BEEF-vdW gives Li3CuF6 in R3 a highest spin moment of any atom of 1.081 μB.

HSE06 hybrid DFT predicts that CrZrSb in Pnma (+1.6% [010] uniaxial strain, lateral dimensions fixed) has a highest spin moment of any atom of 3.689 μB.

HSE06+D3 gives C12H12Br2Cl2CuN2 in P-1 ((001) in-plane biaxial strain of +1.5%) a highest spin moment of any atom of 0.584 μB.

DFT-LDA gives MnS in Cmc21 a highest spin moment of any atom of 3.661 μB. In experiments on MnS (α, Fm-3m), the ordered moment is 5 μB (for Mn, low temperature, neutron diffraction).

HSE06 hybrid DFT predicts that VMgO3 in Cmcm has a highest spin moment of any atom of 1.027 μB.

DFT (PBEsol) gives VCsCl3 in P63/mmc a highest spin moment of any atom of 1.897 μB. Experimentally, it has an ordered moment of 1.97 μB (for V, neutron diffraction).

HSE06 hybrid DFT predicts that V2Y2O7 in Fd-3m (+2.25% biaxial strain in (111), no Poisson relaxation) has a highest spin moment of any atom of 1.015 μB.

HSE06 hybrid DFT gives PuKCO5 in P63/mmc a highest spin moment of any atom of 3.257 μB.

WC+U predicts that MnAg2SeO6 in R3 (↑↑↓ spin order) has a highest spin moment of any atom of 2.916 μB and an energy difference ΔE with respect to the FM-initialised solution of 0.793 meV per Mn atom.

PBEsol+U predicts that Ba3HfMn2O9 in P-3m1 (+1.5% shear strain between [0001] and [11-20]) has a highest spin moment of any atom of 2.854 μB.

DFT (PBEsol) gives MnBaSb2 in P4/nmm a highest spin moment of any atom of 3.613 μB. When MnBaSb2 (I4/mmm) is measured, the ordered moment is 3.95 μB (for Mn, at 4 K, by neutron diffraction, on a single crystal).

WC predicts that PdFeCl4 in I-4 (spins up-down-up-down) has a highest spin moment of any atom of 3.288 μB.

r2SCAN meta-GGA gives V2OH2F2 in C2/c (+2.4% shear strain between [010] and [001]) a highest spin moment of any atom of 1.563 μB, a ΔE vs. the undeformed cell of 1.335 meV/atom and a shearing stress of 1.631 GPa.

optPBE-vdW gives CrSrO2 in P4/mmm ((100) in-plane biaxial strain of -1%) a highest spin moment of any atom of 3.030 μB, a ΔE vs. the undeformed cell of 2.246 meV/atom and a mean biaxial stress (tension positive) of -2.444 GPa.

TPSS predicts that MnCl3 in R-3 has a highest spin moment of any atom of 3.756 μB.

r2SCAN meta-GGA gives MnRh2Ga in Fm-3m (spins parallel) a highest spin moment of any atom of 3.822 μB.